Simulation summary

Calculations on TaWC2 [#164] with PBE yield a density of states N(E) averaged over approximately E_F ± 0.2 eV of 0.471 states/eV per atom and an average Fermi velocity of 4.447 10⁵ m/s.

Calculations on ordered Hf0.25Ti0.75Si2 [#38] ((100) biaxial strain, ε = -3%) with PBEsol yield a calculated bandgap of 0.00 eV.

Calculations on GeSi2O6 [C222] (+1.6% uniaxial strain along [001]) with PET-OMat-S (machine-learned potential) yield a volume of 14.9 Å3/atom.

In the lab, Al0.5In0.5N (alloy, wurtzite, P63mc) shows an optical gap of 2.56 eV (film, sputtered on sapphire, degenerate n-type 10^20-10^21 cm-3, Burstein-Moss shifted). With GW (G₀W₀@PBE), we obtain for InAlN2 [P-4m2] a calculated bandgap of 2.03 eV.

In the lab, unstrained CoFe (Pm-3m) shows a volume of 11.66 Å³/atom (diffraction). Calculations on CoFe [P-3m1] (-0.5% biaxial strain in the (10-10) plane) with EAM (force field) yield a volume of 11.3 Å3/atom.

With r2SCAN, we obtain for B2NAs [#115] ((110) biaxial strain, ε = -1%) (remark: doubtful: differences from other cells or methods may come from unequal k-meshes, smearings or other settings) a softest optical mode frequency at q = 0 (negative if unstable) of 325.3 cm-1.

Experiment gives HfO2 (Fm-3m) a volume of 11.15 Å³/atom (diffraction). With SevenNet-l3i5 (machine-learned potential), we obtain for cubic HfO2 [#225] a volume of 10.9 Å3/atom.

With PBEsol, we obtain for Ti6SeS5 [#187] ((0001) biaxial strain, ε = +0.75%) a volume of 14.8 Å3/atom.

As measured, Al2O3 (corundum, R-3c) has a formation enthalpy of -1675.7 kJ/mol (298 K, internally consistent dataset, optimised value). Calculations on Al2O3 [#148] with PBE yield a formation enthalpy of -2.91 eV per atom.

Calculations on a nanosheet of In5GaTe2Se4 (under an in-plane biaxial strain of -1.5%) with revPBE yield an orientationally averaged effective hole mass (harmonic average) of 0.233 m0.

With PBEsol, we obtain for TaNb2N3 [#12] a density of states N(E) averaged over approximately E_F ± 0.4 eV of 0.193 states/eV per atom.

Calculations on MAX-phase Ti2CGa with r2SCAN yield a density of states N(E) averaged over approximately E_F ± 0.2 eV of 0.324 states/eV per atom.